{"formula": "alpha-germanium monotelluride", "sg": "R3m", "case": "at 4.5 GPa", "xc": "DFT (r2SCAN)", "frequency of the lowest Γ-point optical mode (negative values denote imaginary frequencies) [cm^-1]": 87.43}
{"formula": "tetragonal strontium titanium oxide", "case": "-3.6% biaxial strain in the (001) plane, other dimensions held", "expt.": "unstrained SrTiO3 (Pm-3m): refractive index 2.402 (at 600 nm, minimum deviation in a prism); unstrained SrTiO3 (cubic perovskite, Pm-3m): electronic permittivity 5.1 (single crystal, ellipsometry); unstrained SrTiO3 (phase not stated): size of the birefringence 0.001 (single crystal, 99% 18O-substituted, ferroelectric, approximate low-temperature maximum, zero field, rotating analyzer)", "xc": "DFT (PBE)", "frequency of the lowest Γ-point optical mode (negative values denote imaginary frequencies) [cm^-1]": -90.05, "average electronic part of the relative permittivity": 6.244, "static refractive index n(0) averaged over directions": 2.499, "birefringence (ne − no)": -0.019}
{"formula": "Ge1 Ru4 Si3", "sg": "R3", "case": "-2% biaxial strain in the (0001) plane", "xc": "PET-OMAD-S (machine-learned potential)", "frequency of the lowest Γ-point optical mode (negative values denote imaginary frequencies) [cm^-1]": 128.6}
{"formula": "Mg3 O8 Sn2 Zn1", "sg": "R-3m", "xc": "MACE-MPA-0 (machine-learned potential)", "frequency of the lowest Γ-point optical mode (negative values denote imaginary frequencies) [cm^-1]": 137.3}
{"formula": "Sb2 Se2 Te1", "sg": "R-3m", "xc": "DFT (LDA)", "frequency of the lowest Γ-point optical mode (negative values denote imaginary frequencies) [cm^-1]": 63.56}
{"formula": "As1 B1 Ga1 N1", "sg": "P-6m2", "case": "on the lattice of AlBNAs", "xc": "r²SCAN+D3(BJ)", "frequency of the lowest Γ-point optical mode (negative values denote imaginary frequencies) [cm^-1]": 33.61}
{"formula": "B20 cobalt monosilicide", "sg": "P213", "xc": "SevenNet-0 (machine-learned potential)", "frequency of the lowest Γ-point optical mode (negative values denote imaginary frequencies) [cm^-1]": 173.3}
{"formula": "Ga1 In1 S2", "sg": "P4/mmm", "xc": "DFT (PBEsol)", "frequency of the lowest Γ-point optical mode (negative values denote imaginary frequencies) [cm^-1]": 68.94}
{"formula": "Ge3 Si1", "sg": "P-6m2", "case": "+2% uniaxial strain along [1-100], other dimensions held", "xc": "MACE-MPA-0 (machine-learned potential)", "frequency of the lowest Γ-point optical mode (negative values denote imaginary frequencies) [cm^-1]": 59.98}
{"formula": "As2 Hf1 Mg1", "sg": "R-3m", "xc": "DFT (PBE)", "frequency of the lowest Γ-point optical mode (negative values denote imaginary frequencies) [cm^-1]": 98.61}
{"formula": "NaCl-type lithium bromide", "case": "+5.4% shear strain between [001] and [110]", "expt.": "unstrained LiBr (Fm-3m): electronic permittivity 3.17, refractive index 1.784 (at 589 nm, 298 K)", "xc": "DFT (PBE)", "frequency of the lowest Γ-point optical mode (negative values denote imaginary frequencies) [cm^-1]": 137.1, "average electronic part of the relative permittivity": 3.418, "static refractive index n(0) averaged over directions": 1.849}
{"formula": "Hg1 Pt2 Ti1", "sg": "Fm-3m", "xc": "MACE-MPA-0 (machine-learned potential)", "frequency of the lowest Γ-point optical mode (negative values denote imaginary frequencies) [cm^-1]": 53.20}
{"formula": "O6 Pb1 Sr1 Zr2", "sg": "Fm-3m", "xc": "MACE-MPA-0 (machine-learned potential)", "frequency of the lowest Γ-point optical mode (negative values denote imaginary frequencies) [cm^-1]": -175.6}
{"formula": "In1 Ir1 Th1", "sg": "P-62m", "xc": "MACE-MPA-0 (machine-learned potential)", "frequency of the lowest Γ-point optical mode (negative values denote imaginary frequencies) [cm^-1]": 58.56}
{"formula": "Ca1 Co1 Ni1 P2", "sg": "I-4m2", "xc": "MACE-MPA-0 (machine-learned potential)", "frequency of the lowest Γ-point optical mode (negative values denote imaginary frequencies) [cm^-1]": 130.6}
{"formula": "Al2 Ga2 S1 Se3", "sg": "P3m1", "case": "at 6 GPa", "xc": "PBE+D3(BJ)", "frequency of the lowest Γ-point optical mode (negative values denote imaginary frequencies) [cm^-1]": 24.45}
{"formula": "As1 F1 Li1 N1", "sg": "R3m", "xc": "PBE+D3(BJ)", "frequency of the lowest Γ-point optical mode (negative values denote imaginary frequencies) [cm^-1]": 50.25, "average electronic part of the relative permittivity": 5.299, "static refractive index n(0) averaged over directions": 2.302, "birefringence (ne − no)": -0.721}
{"formula": "As2 Ga3 P1", "sg": "Cm", "xc": "GFN1-xTB (tight binding)", "frequency of the lowest Γ-point optical mode (negative values denote imaginary frequencies) [cm^-1]": 54.72}
{"formula": "hcp palladium", "xc": "DFT (PBE)", "frequency of the lowest Γ-point optical mode (negative values denote imaginary frequencies) [cm^-1]": 65.72}
{"formula": "As1 In6 P5", "sg": "C222", "xc": "GFN1-xTB (tight binding)", "frequency of the lowest Γ-point optical mode (negative values denote imaginary frequencies) [cm^-1]": 44.51}
{"formula": "Bi1 Ni2 Sb1 Y2", "sg": "R3m", "xc": "PET-OMat-S (machine-learned potential)", "frequency of the lowest Γ-point optical mode (negative values denote imaginary frequencies) [cm^-1]": 94.79}
{"formula": "Nb2Se8I", "sg": "I422", "xc": "PET-MAD-S 1.6 (machine-learned potential)", "frequency of the lowest Γ-point optical mode (negative values denote imaginary frequencies) [cm^-1]": 35.16}
{"formula": "cubic perovskite lead metastannate", "xc": "PET-MAD-S 1.6 (machine-learned potential)", "frequency of the lowest Γ-point optical mode (negative values denote imaginary frequencies) [cm^-1]": -112.3}
{"formula": "Mo1 S5 Se1 W2", "sg": "Cm", "xc": "PET-MAD-S 1.6+D3(BJ) (machine-learned potential)", "frequency of the lowest Γ-point optical mode (negative values denote imaginary frequencies) [cm^-1]": 104.2}
{"formula": "zinc-blende indium(III) arsenide", "case": "+4.5% shear strain between [001] and [110]", "xc": "PBE+D3(BJ)", "frequency of the lowest Γ-point optical mode (negative values denote imaginary frequencies) [cm^-1]": 207.9}
{"formula": "Ba2 O6 Ti1 Zr1", "sg": "P4mm", "case": "on the lattice of Pb2ZrTiO6", "xc": "DFT (LDA)", "frequency of the lowest Γ-point optical mode (negative values denote imaginary frequencies) [cm^-1]": -76.31, "average electronic part of the relative permittivity": 5.552, "static refractive index n(0) averaged over directions": 2.356, "birefringence (ne − no)": -0.094}
{"formula": "Ga4N3P", "sg": "Amm2", "xc": "PET-OMat-S (machine-learned potential)", "frequency of the lowest Γ-point optical mode (negative values denote imaginary frequencies) [cm^-1]": 99.81}
{"formula": "Al2 Na2 Sb1 Si1", "sg": "P4mm", "xc": "PET-OMat-S (machine-learned potential)", "frequency of the lowest Γ-point optical mode (negative values denote imaginary frequencies) [cm^-1]": 87.86}
{"formula": "Si2GeSn", "sg": "P-4m2", "case": "+2% biaxial strain in the (001) plane", "xc": "DFT (PBEsol)", "frequency of the lowest Γ-point optical mode (negative values denote imaginary frequencies) [cm^-1]": 75.00}
{"formula": "Al1 N4 Sc2 Y1", "sg": "Cm", "xc": "PET-OMat-S (machine-learned potential)", "frequency of the lowest Γ-point optical mode (negative values denote imaginary frequencies) [cm^-1]": 166.6}
{"formula": "O8 Ta1 V3", "sg": "Cmmm", "xc": "PET-OMat-S (machine-learned potential)", "frequency of the lowest Γ-point optical mode (negative values denote imaginary frequencies) [cm^-1]": 66.87}
{"formula": "I4 S1 Se1", "sg": "Cmmm", "case": "at 0.5 GPa", "xc": "rev-vdW-DF2", "frequency of the lowest Γ-point optical mode (negative values denote imaginary frequencies) [cm^-1]": -157.4}